Computed values

In experiments on unstrained YAlO3 (P63/mmc), the volume is 12.34 Å³/atom (diffraction). DFT (LDA) predicts that YAlO3 (space group R-3c) (+1.5% biaxial strain in the (0001) plane) has a mean atomic volume of 10 Å^3/atom.

PET-OMAD-S (machine-learned potential) predicts that ZrW5N6 (space group No. 162) (uniaxial [1-100] strain of -1%) has a mean atomic volume of 10 Å^3/atom.

In the lab, ZnSe (P63mc) shows a volume of 22.39 Å³/atom (diffraction). DFT-PBE gives wurtzite zinc selenide (space group No. 186) a mean atomic volume of 24 Å^3/atom.

Measurements on PbHfO3 (Pbam) find a volume of 14.10 Å³/atom (100 K, diffraction). CHGNet 0.3.0 (machine-learned potential) predicts that cubic lead hafnate has a mean atomic volume of 14 Å^3/atom.

PET-OMat-S (machine-learned potential) gives Al3InN4 (space group No. 139) a mean atomic volume of 10 Å^3/atom.

PET-OMat-S (machine-learned potential) gives InGaPSb (space group No. 156) ((0001)-plane biaxial strain: +1.2%) a mean atomic volume of 29 Å^3/atom.

PET-MAD-S 1.6 (machine-learned potential) predicts that Zr4CN3 (space group Pm-3m) (-1.2% biaxial strain in the (001) plane) has a mean atomic volume of 12 Å^3/atom.

Measurements on LuNiSb (F-43m) find a volume of 20.04 Å³/atom (diffraction). PET-OMat-S+D3(BJ) (machine-learned potential) predicts that half-Heusler LuNiSb (space group No. 216) has a mean atomic volume of 20 Å^3/atom.

vdW-DF-cx gives HgAsSe3 (space group No. 12) (remark: doubtful) a mean atomic volume of 26 Å^3/atom.

PBE+U predicts that Ag3CoF6 (space group No. 148) has a mean atomic volume of 16 Å^3/atom.

As measured, unstrained SnO2 (P42/mnm) has a volume of 11.92 Å³/atom (diffraction). MACE-MPA-0 (machine-learned potential) gives tetragonal rutile tin dioxide (uniaxial [001] strain of +0.8%) a mean atomic volume of 13 Å^3/atom.

Experiment gives ZnS (15-layer polytype, R3m) at ambient pressure a volume of 19.85 Å³/atom (diffraction). PBE+D3(BJ) predicts that 15R-zinc sulfide (under 6 GPa) has a mean atomic volume of 18 Å^3/atom.

SevenNet-l3i5 (machine-learned potential) gives Ru2Ir (space group No. 71) a mean atomic volume of 14 Å^3/atom.

PET-OMat-S (machine-learned potential) predicts that AuAg2In (space group P3m1) has a mean atomic volume of 20 Å^3/atom.

In the lab, Pr2CuO4 (I4/mmm) at ambient pressure shows a volume of 13.69 Å³/atom (diffraction). PET-OMat-S (machine-learned potential) predicts that T′-praseodymium cuprate (space group No. 139) (under 5 GPa) has a mean atomic volume of 14 Å^3/atom.

PET-OMat-S (machine-learned potential) gives K2TaNbO6 (space group No. 225) ((001)-plane biaxial strain: -0.8%) a mean atomic volume of 13 Å^3/atom.

Measurements on Nb3Si (Pm-3m) find a volume of 18.79 Å³/atom (diffraction). DFT-PBEsol predicts that A15 Nb3Si (space group No. 223) has a mean atomic volume of 16 Å^3/atom.

CHGNet 0.3.0 (machine-learned potential) predicts that BaCaHf2O6 (space group P4/mmm) (at 3 GPa) has a mean atomic volume of 14 Å^3/atom.

rigid-ion Morse (force field) predicts that Ti2SnO6 (space group No. 5) ((001)-plane biaxial strain: +2%) (remark: doubtful) has a mean atomic volume of 21 Å^3/atom.

DFT (LDA) gives NbWS4 (space group No. 187) ((0001)-plane biaxial strain: +0.5%) a mean atomic volume of 18 Å^3/atom.

DFT-PBEsol predicts that Pb2InNbO6 (space group Amm2) has a mean atomic volume of 14 Å^3/atom.

Measurements on GeO2 (P42/mnm) find a volume of 9.21 Å³/atom (diffraction). rigid-ion Morse (force field) predicts that α-PbO2-type GeO2 (space group Pbcn) has a mean atomic volume of 9 Å^3/atom.

Experiment gives unstrained Si (Fd-3m) a volume of 20.02 Å³/atom (300 K, diffraction). SCC-DFTB (tight binding) predicts that hexagonal diamond silicon ((10-10)-plane biaxial strain: +0.5%) has a mean atomic volume of 21 Å^3/atom.

As measured, unstrained InSb (F-43m) has a volume of 33.85 Å³/atom (diffraction). r2SCAN+rVV10 gives zinc-blende InSb (space group F-43m) (+0.5% uniaxial strain along [111]) a mean atomic volume of 35 Å^3/atom.

PET-MAD-S 1.6 (machine-learned potential) gives Cs2BaSnI6 (space group No. 83) ((001)-plane biaxial strain: +1%) a mean atomic volume of 53 Å^3/atom.

PET-OMat-S (machine-learned potential) predicts that Ag2NiSn (space group No. 6) has a mean atomic volume of 17 Å^3/atom.

SevenNet-0 (machine-learned potential) predicts that Si6C5Ge (space group No. 156) has a mean atomic volume of 12 Å^3/atom.

PBE+D4 predicts that BiSe3 (space group R3m) has a mean atomic volume of 25 Å^3/atom.

Experiment gives ZrCd3 (P4/mmm) a volume of 20.99 Å³/atom (diffraction). PET-OMat-S (machine-learned potential) gives ZrCd3 (space group No. 221) a mean atomic volume of 22 Å^3/atom.

DFT-r2SCAN gives NiY2O4 (space group I4/mmm) a mean atomic volume of 12 Å^3/atom.

DFT-PBE predicts that gold dioxide (space group No. 227) has a mean atomic volume of 17 Å^3/atom.

DFT-PBEsol predicts that BaWO3 (space group Pm-3m) has a mean atomic volume of 13 Å^3/atom.